crystal; space group; system; measured; functional; result
MoN; P6₃/mmc, hexagonal; -; MoN (hexagonal): density = 9.2 g/cm³ (298 K); r2SCAN; "a 2.850 angstrom; c lattice constant 11.40 angstrom; mass per unit volume 9.103 g/cm³; mean distance to the closest neighbouring atom 2.159 angstrom; shortest bond length from N to its first coordination sphere 2.141 angstrom; d_max from N to its first coordination shell 2.214 angstrom"
ordered Cd₀.₅Zn₀.₅Ge₂O₅; Amm2, orthorhombic; -; -; PBEsol; "a 10.10 angstrom; b-axis lattice constant 3.573 angstrom; c lattice constant 10.01 angstrom; mass per unit volume 5.773 g/cm³; mean distance to the closest neighbouring atom 1.888 angstrom; shortest bond length from Zn to its first coordination sphere 1.945 angstrom"
InBi₂SbTe₆; -; two-dimensional structure; -; r2SCAN; "a 4.338 angstrom; b-axis lattice constant 7.499 angstrom; mean distance to the closest neighbouring atom 3.019 angstrom; out-of-plane distance between the outermost atoms 7.418 angstrom"
TaTi3Si4; Pmmm; -3% uniaxial strain along [001]; -; PBEsol; "a 3.603 angstrom; b-axis lattice constant 4.391 angstrom; c lattice constant 7.314 angstrom; mass per unit volume 6.269 g/cm³; mean distance to the closest neighbouring atom 2.559 angstrom; shortest bond length from Si to its first coordination sphere 2.539 angstrom"
HfCl₄; P2/c, monoclinic; (001) plane strained biaxially by -1.5%; "HfCl4 (P2/c): a = 6.327, b = 7.377, c = 6.2 Å (diffraction, on the paper's own axes); unstrained HfCl4 (P2/c): density = 3.9 g/cm³"; PBE+D3(BJ); "a 6.212 angstrom; b-axis lattice constant 7.277 angstrom; c lattice constant 6.188 angstrom; mass per unit volume 3.982 g/cm³; mean distance to the closest neighbouring atom 2.375 angstrom; shortest bond length from Cl to its first coordination sphere 2.307 angstrom"
Fe₄NbSc; P6̄m2, hexagonal; at 2.5 GPa; -; PBE; "a 4.849 angstrom; c lattice constant 7.886 angstrom; mass per unit volume 7.472 g/cm³; mean distance to the closest neighbouring atom 2.543 angstrom; shortest bond length from Fe to its first coordination sphere 2.391 angstrom; d_max from Fe to its first coordination shell 2.457 angstrom"
NbWV2Se8; P3m1; at 6 GPa; -; PBE+D3(BJ); "a 3.254 angstrom; c lattice constant 23.77 angstrom; mass per unit volume 7.701 g/cm³; mean distance to the closest neighbouring atom 2.494 angstrom; avg. NN distance at the V site (6 neighbors) 2.453 angstrom"
Pd₂PSb₂Br; P2₁, monoclinic; -; -; r2SCAN; "a 6.356 angstrom; b-axis lattice constant 6.345 angstrom; c lattice constant 6.419 angstrom; mass per unit volume 7.327 g/cm³; mean distance to the closest neighbouring atom 2.561 angstrom; β (conventional cell) 96.65 °"
CdZnH2F2; Cmmm; at 10 GPa; -; PBEsol; "a 5.696 angstrom; b-axis lattice constant 7.234 angstrom; c lattice constant 2.999 angstrom; mass per unit volume 5.854 g/cm³; mean distance to the closest neighbouring atom 1.837 angstrom; shortest bond length from F to its first coordination sphere 1.917 angstrom"
Ta₂ScLaO₈; Cm, monoclinic; under uniaxial strain of -0.75% in the [001] direction; -; PBEsol; "a 14.99 angstrom; b-axis lattice constant 3.895 angstrom; c lattice constant 5.446 angstrom; mass per unit volume 7.051 g/cm³; mean distance to the closest neighbouring atom 1.980 angstrom; shortest bond length from Ta to its first coordination sphere 1.836 angstrom"
TaSi7C8; R3m; +0.8% uniaxial strain along [0001]; -; PBE; "a 3.124 angstrom; c lattice constant 62.78 angstrom; mass per unit volume 4.448 g/cm³; mean distance to the closest neighbouring atom 1.916 angstrom; shortest bond length from C to its first coordination sphere 1.902 angstrom; d_max from C to its first coordination shell 2.048 angstrom"
NiPtCo₂; C2/m, monoclinic; (001) plane strained biaxially by +3.6%; -; PBEsol; "a 8.740 angstrom; b-axis lattice constant 2.686 angstrom; c lattice constant 4.249 angstrom; mass per unit volume 12.71 g/cm³; mean distance to the closest neighbouring atom 2.482 angstrom; shortest bond length from Co to its first coordination sphere 2.450 angstrom"
Ga₂In₄P₅As; Pm, monoclinic; (100) plane strained biaxially by +2%; -; PBE; "a 5.731 angstrom; b-axis lattice constant 4.207 angstrom; c lattice constant 12.66 angstrom; mass per unit volume 4.506 g/cm³; mean distance to the closest neighbouring atom 2.500 angstrom; shortest bond length from In to its first coordination sphere 2.568 angstrom"
ordered Ta₀.₈Nb₀.₂C; R3̄m, rhombohedral; under uniaxial strain of -2% in the [0001] direction; -; PBE; "a 3.185 angstrom; c lattice constant 38.01 angstrom; mass per unit volume 13.07 g/cm³; mean distance to the closest neighbouring atom 2.230 angstrom; shortest bond length from Ta to its first coordination sphere 2.222 angstrom; d_max from Ta to its first coordination shell 2.236 angstrom"
Eu3La2Ir3Al2; I213; -; -; PBE+U; a 10.04 angstrom
NbW₂TiO₈; Pmmm, orthorhombic; under uniaxial strain of +3% in the [010] direction; -; r2SCAN; "a 2.787 angstrom; b-axis lattice constant 7.062 angstrom; c lattice constant 6.934 angstrom; mass per unit volume 7.744 g/cm³; mean distance to the closest neighbouring atom 1.998 angstrom; shortest bond length from W to its first coordination sphere 1.964 angstrom"
H2CdO2; P-3m1; -1.5% uniaxial strain along [0001]; "unstrained H2CdO2 (hP3, P-3m1): a = 3.5 Å; unstrained H2CdO2 (hexagonal, P-3m1): density = 4.79 g/cm³"; PBE+D3(BJ); "a 3.561 angstrom; c lattice constant 4.514 angstrom; mass per unit volume 4.904 g/cm³; mean distance to the closest neighbouring atom 1.247 angstrom; shortest bond length from Cd to its first coordination sphere 2.331 angstrom; d_max from Cd to its first coordination shell 2.331 angstrom"
ordered Mg₀.₅Zn₀.₅O; R3̄m, rhombohedral; (0001) plane strained biaxially by -1%; -; PBE; "a 3.011 angstrom; c lattice constant 14.90 angstrom; mass per unit volume 5.182 g/cm³; mean distance to the closest neighbouring atom 2.124 angstrom; shortest bond length from Mg to its first coordination sphere 2.111 angstrom; d_max from Mg to its first coordination shell 2.111 angstrom"
La₄P₂O₃; P6̄m2, hexagonal; -; -; PBEsol; "a 7.499 angstrom; c lattice constant 3.929 angstrom; mass per unit volume 5.775 g/cm³; mean distance to the closest neighbouring atom 2.542 angstrom"
orthorhombic BaSi₂; -; -; a = 8.92, b = 6.75, c = 11.57 Å (diffraction, on the paper's own axes), density = 3.54 g/cm³ (orthorhombic BaSi2 type); PBE; "a 9.045 angstrom; b-axis lattice constant 6.755 angstrom; c lattice constant 11.59 angstrom; mass per unit volume 3.631 g/cm³; mean distance to the closest neighbouring atom 2.748 angstrom; shortest distance between barium and a neighbouring atom 3.397 angstrom"
wurtzite InN; P63mc; -0.75% biaxial strain in the (11-20) plane; unstrained InN (wurtzite, P63mc): a = 3.538, c = 5.703 Å, density = 6.916 g/cm³ (X-ray density); PBEsol; "a 3.525 angstrom; c lattice constant 5.673 angstrom; mass per unit volume 6.957 g/cm³; mean distance to the closest neighbouring atom 2.151 angstrom; shortest bond length from In to its first coordination sphere 2.151 angstrom; d_max from In to its first coordination shell 2.159 angstrom"
ordered In₀.₇₅Ga₀.₂₅P; R3m, rhombohedral; -; -; PBEsol; "a 4.080 angstrom; c lattice constant 40.07 angstrom; mass per unit volume 4.641 g/cm³; mean distance to the closest neighbouring atom 2.470 angstrom; shortest bond length from P to its first coordination sphere 2.353 angstrom; d_max from P to its first coordination shell 2.550 angstrom"
TaLaP₂Cl₂; R3̄m, rhombohedral; at 4 GPa; -; PBE; "a 4.695 angstrom; c lattice constant 20.62 angstrom; mass per unit volume 5.728 g/cm³; mean distance to the closest neighbouring atom 2.576 angstrom; shortest bond length from La to its first coordination sphere 2.916 angstrom; d_max from La to its first coordination shell 3.136 angstrom"
HfSSe; P3m1, trigonal; P3m1 site ordering, fraction of unlike pairs = 50%; -; PBE+D3(BJ); "a 3.657 angstrom; c lattice constant 23.70 angstrom; mass per unit volume 7.007 g/cm³; mean distance to the closest neighbouring atom 2.579 angstrom"
ordered PbS₀.₂₅Se₀.₇₅; P4/mmm, tetragonal; -; -; PBEsol; "a 4.270 angstrom; c lattice constant 12.12 angstrom; mass per unit volume 8.250 g/cm³; mean distance to the closest neighbouring atom 2.999 angstrom"
η-InCu₂; P6₃/mmc, hexagonal; -; a = 4.29 Å (NiAs type, room-temperature phase); PBEsol; "a 4.393 angstrom; c lattice constant 5.270 angstrom; mass per unit volume 9.122 g/cm³; mean distance to the closest neighbouring atom 2.569 angstrom"
MnP-type SnPd; -; -; a = 6.13 Å (oP8, on the paper's own axes); r2SCAN; "a 6.155 angstrom; b-axis lattice constant 3.918 angstrom; c lattice constant 6.476 angstrom; mass per unit volume 9.576 g/cm³; mean distance to the closest neighbouring atom 2.668 angstrom; shortest bond length from Pd to its first coordination sphere 2.668 angstrom"
forsterite (Mg₂SiO₄); -; under uniaxial strain of -3% in the [100] direction; "Mg2SiO4 (Pnma): a = 10.203, b = 5.982, c = 4.752 Å (295 K, diffraction, on the paper's own axes); unstrained Mg2SiO4 (olivine, Pnma): density = 3.22 g/cm³"; PBEsol; "a 9.887 angstrom; b-axis lattice constant 6.031 angstrom; c lattice constant 4.786 angstrom; mass per unit volume 3.275 g/cm³; mean distance to the closest neighbouring atom 1.757 angstrom; shortest bond length from Mg to its first coordination sphere 2.006 angstrom"
MgHg3S3Se; Pm; -1% biaxial strain in the (001) plane; -; PBE; "a 6.862 angstrom; b-axis lattice constant 4.205 angstrom; c lattice constant 7.387 angstrom; mass per unit volume 6.242 g/cm³; mean distance to the closest neighbouring atom 2.549 angstrom; shortest bond length from Hg to its first coordination sphere 2.574 angstrom"
ordered W₀.₇₅Mo₀.₂₅S₂; P6̄m2, hexagonal; -; -; rev-vdW-DF2; "a 3.169 angstrom; c lattice constant 24.76 angstrom; mass per unit volume 6.970 g/cm³; mean distance to the closest neighbouring atom 2.415 angstrom"
ScLiCs₂Cl₆; R3̄m, rhombohedral; (101̄0) plane strained biaxially by +2.4%; unstrained ScLiCs2Cl6 (R-3m): a = 7.296, c = 35.989 Å (diffraction); PBEsol; "a 7.173 angstrom; c lattice constant 36.42 angstrom; mass per unit volume 3.196 g/cm³; mean distance to the closest neighbouring atom 2.704 angstrom; shortest bond length from Sc to its first coordination sphere 2.472 angstrom; d_max from Sc to its first coordination shell 2.489 angstrom"
SnO; Pmn21; -1.2% biaxial strain in the (010) plane; unstrained SnO (tP4, P4/nmm): density = 6.45 g/cm³; rVV10; "a 3.369 angstrom; b-axis lattice constant 5.923 angstrom; c lattice constant 3.880 angstrom; mass per unit volume 5.780 g/cm³; mean distance to the closest neighbouring atom 2.171 angstrom; shortest bond length from O to its first coordination sphere 2.171 angstrom"